## platinum monosulfide (PtS) [P42/m], Ca substitutional on Pt (site 3 of 3), 3.12% Ca
HSE06 results
calculated largest eigenvalue gap in the neighborhood of the Fermi level: 1.272 eV
calculated E_gap (HOMO-LUMO): 1.272 eV
observed: undoped PtS (tetragonal, B17, P42/mmc): optical gap = 0.8 eV (polycrystal)

## Mg2Cd2HgTe5 [Imm2]
r2SCAN-L results
remark: doubtful: it includes the strain energy of another functional's geometry
formation energy: -0.63 eV per atom

## FeCo3Pd2 [P3m1]
PET-OMat-S (machine-learned potential) results
formation energy: 0.06 eV per atom

## La2Au4GaSi3 [P-4m2], Ge substitutional on Si (4-fold site), 1 in 12
MS-PBEl results
remark: doubtful: it includes the strain energy of another functional's geometry
energy of substitution: -0.24 eV

## Ti2TaAg3Al6 [I4mm], neutral Ti-on-Ta antisite, 48-atom cell, from the pure elements
r2SCAN+rVV10 results
ΔE_f: -0.35 eV

## HgTlCl, (100) slab, about 9 Å thick (on the ordered crystal's own axes), with Br for the outermost Cl
SCAN+rVV10 results
ionization energy: 5.53 eV

## Sc4InAl, (11-20) slab, about 7 Å thick
HSE06 results
remark: doubtful: this k-mesh is coarse for a metal
electron work function: 3.94 eV

## wurtzite aluminum arsenide [P63mc]
r2SCAN results
volume per atom: 22.9 Å³ per atom
observed: AlAs (F-43m): volume = 22.67 Å³/atom (diffraction)